Simulation summary

Task: estimate the PET-OMat (a learned potential that was trained on PBE), at its own relaxed structure and not DFT's result for α-USi2.
Answer: formation energy -0.3 eV per atom
Experimentally, it has a formation enthalpy of -131 kJ/mol (direct-reaction calorimetry).

Q: What does DFT (r2SCAN) give for orthorhombic PbCl2?
A: The formation energy is -1.4 eV per atom.
When it is measured, the formation enthalpy is -359.4 kJ/mol, or -1.242 eV/atom (C23, 298.15 K).

Task: estimate the rev-vdW-DF2 result for Ni2TaAl (#225).
Answer: formation energy -0.5 eV per atom

Task: estimate the BLYP result for Cu2MgSiS4 (#31).
Answer: formation energy -0.8 eV per atom

Task: estimate the RPBE result for MgCr2O4 (Fd-3m).
Answer: formation energy -2.1 eV per atom
When MgCr2O4 (Fd-3m) is measured, the formation enthalpy is -1783.6 kJ/mol, or -2.6408 eV/atom (picrochromite, 298.15 K).

Q: What does DFT (LDA) give for rhombohedral CsGeCl3?
A: The formation energy is -1.5 eV per atom.

Q: What does LAK give for NiSO4·H2O (C2/c)?
A: The formation energy is -1.4 eV per atom.

Task: estimate the r2SCAN+D4 result for Cs2In2(Te4O10)(TeO3)2 (#2).
Answer: formation energy -1.4 eV per atom

Q: What does BEEF-vdW give for GdSi (#62)?
A: The formation energy is -0.8 eV per atom.

Task: estimate the DFT (r2SCAN) result for MoF5 (#12).
Answer: formation energy -2.7 eV per atom
In the lab, MoF5 (C2/m) shows a formation enthalpy of -1387 kJ/mol (alkaline hydrolysis calorimetry).

Task: estimate the HSE06, corrected for spin-orbit coupling result for Zr5Sn3 (#193).
Answer: formation energy -0.7 eV per atom
In experiments on it, the formation enthalpy is -570 kJ/mol, or -0.738 eV per atom.

Q: What does PBE0 give for XA-type Fe2CoSi?
A: The formation energy is -0.2 eV per atom.